Sc2Se3 (C2/c), on the lattice of Sc2S3
functional: r²SCAN
calculated direct band gap: 0.787 eV
experimental value: unstrained Sc2Se3 (Fddd): band gap 2.13 eV

elpasolite K2LiInF6
functional: HSE
calculated direct band gap: 7.827 eV

Ba2SSe (No. 160)
functional: HSE
calculated direct band gap: 3.279 eV

InGa3P2As2 (No. 156), at a pressure of 4 GPa
functional: MGGAC
calculated direct band gap: 1.865 eV

Na2MgHgF6 (R3), +1% uniaxial strain along [1-100], other dimensions held
functional: GW (G₀W₀@PBE)
calculated direct band gap: 6.073 eV

rock-salt NaF (Fm-3m), +3% biaxial strain in the (111) plane
functional: HLE17
calculated direct band gap: 8.209 eV
experimental value: unstrained NaF (NaCl structure, Fm-3m): band gap 11.6 eV

Cd2SnGeN4 (No. 82)
functional: LDA
calculated direct band gap: 0.586 eV

LiIrO2 (No. 164)
functional: TPSSh
calculated direct band gap: 2.813 eV

GeSi3 (Pmma), -1% uniaxial strain along [100]
functional: r²SCAN
calculated direct band gap: 0.718 eV

BiOF (R-3m)
functional: HSE
calculated direct band gap: 4.516 eV
experimental value: BiOF (P4/nmm): band gap 3.64 eV (optical gap)

Rb4AuI3 (Cmmm)
functional: HSE
calculated direct band gap: 3.841 eV

bismuth oxyselenide (No. 139), +0.5% [100] uniaxial strain
functional: HSE
calculated direct band gap: 2.058 eV

Al4TeSeS2 (No. 160)
functional: evGW0@PBEsol
calculated direct band gap: 2.223 eV

wurtzite beryllium monosulfide, at a pressure of 8 GPa
functional: HSE12s
calculated direct band gap: 6.303 eV

hexagonal magnesium boronitride, at a pressure of 12 GPa
functional: SOGGA
calculated direct band gap: 1.302 eV

Th2N2Se (No. 164), -2% [1-100] uniaxial strain
functional: HSE
calculated direct band gap: 2.450 eV

roquesite (copper indium disulfide), (001) in-plane biaxial strain of +1%
functional: GW (G₀W₀@HSE06)
calculated direct band gap: 1.001 eV
experimental value: unstrained CuInS2 (chalcopyrite, I-42d): band gap 1.53 eV (300 K)

arsenic mononitride (No. 8)
functional: HSE06+D3(BJ)
calculated direct band gap: 2.838 eV

In3GaP3As (No. 38), (001) in-plane biaxial strain of +3%
functional: TASK
calculated direct band gap: 1.123 eV

InAl5Sb6 (No. 156), at the lattice parameters of InGa5Sb6
functional: HSE
calculated direct band gap: 1.237 eV

NaAu3ZrSe4 (No. 215)
functional: HSE
calculated direct band gap: 1.206 eV

Fr2AgAsCl6 (Fm-3m), -2.4% biaxial strain in the (001) plane
functional: HSE
calculated direct band gap: 3.172 eV

NaGeCl3 (R3c), +1.5% biaxial strain in the (0001) plane
functional: DD-r2SCANH
calculated direct band gap: 6.708 eV

magnesium orthovanadate (No. 64), +1.2% [001] uniaxial strain
functional: HSE
calculated direct band gap: 4.970 eV
experimental value: unstrained Mg3V2O8 (Cmce): optical gap 3.85 eV (fundamental absorption boundary, optical absorption)

MgZn2O3 (No. 119), at a pressure of 5 GPa
functional: M06-SX
calculated direct band gap: 3.575 eV
experimental value: MgZn2O3 (alloy, P63mc): band gap 3.99 eV (film, optical transmission)

KAgF6 (No. 166), at a pressure of 6 GPa
functional: HSE
calculated direct band gap: 3.317 eV

CuAlSn2O6 (R3), at 8 GPa
functional: HSE
remark: doubtful
calculated direct band gap: 1.296 eV

InSbS3 (No. 12), (100) in-plane biaxial strain of +0.5%
functional: DD-RSH-CAM
calculated direct band gap: 1.972 eV

post-perovskite MgGeO3 (Cmcm)
functional: HLE17
calculated direct band gap: 3.263 eV
experimental value: MgGeO3 (Pbca): optical gap 5.68 eV (polycrystal, 295 K, diffuse reflectance)

CuPt-ordered GaAlAs2 (No. 160)
functional: r2SCAN+D3(BJ)
calculated direct band gap: 1.374 eV

zinc telluride (No. 156)
functional: PBE0+SOC
calculated direct band gap: 2.708 eV
experimental value: ZnTe (F-43m): band gap 2.39 eV (2 K)

Ba3HfTiSnO9 (No. 156)
functional: TASK
calculated direct band gap: 3.938 eV